CoNb₃Ru₅Ta (No. 8)
functional: r²SCAN
mean atomic volume: 15.0 Å3/atom

CoGaGe (F-43m)
functional: GGA-PBEsol
mean atomic volume: 14.4 Å3/atom

AgAsGa₂SSe (No. 20)
functional: PET-OMat-S (machine-learned potential)
mean atomic volume: 24.0 Å3/atom

NaCN₄H₃O (No. 51)
functional: rev-vdW-DF2
mean atomic volume: 10.3 Å3/atom
observed: volume = 10.64 Å³/atom (diffraction)

TaPtSe2Te2 (Pm)
functional: rev-vdW-DF2
mean atomic volume: 24.5 Å3/atom

AgCa₂PdZn (No. 15)
functional: r²SCAN
mean atomic volume: 22.4 Å3/atom

Ni₃Pt₂Sn₄ (No. 156)
functional: PET-OMat-S (machine-learned potential)
mean atomic volume: 17.9 Å3/atom

AgCd₂GaSe₄ (No. 8)
functional: GGA-PBEsol
mean atomic volume: 26.2 Å3/atom

Hf3Mo2Pd (Cmmm)
functional: MACE-MPA-0 (machine-learned potential)
mean atomic volume: 18.3 Å3/atom

As₂In₃P (No. 36)
functional: GGA-PBEsol
mean atomic volume: 27.2 Å3/atom

anti-rutile NTi₂
functional: GFN1-xTB (tight binding)
mean atomic volume: 12.3 Å3/atom
observed: volume = 12.37 Å³/atom (diffraction)

As₃Fe₂Ti₂Zr₂ (No. 38)
functional: GGA-PBEsol
mean atomic volume: 15.0 Å3/atom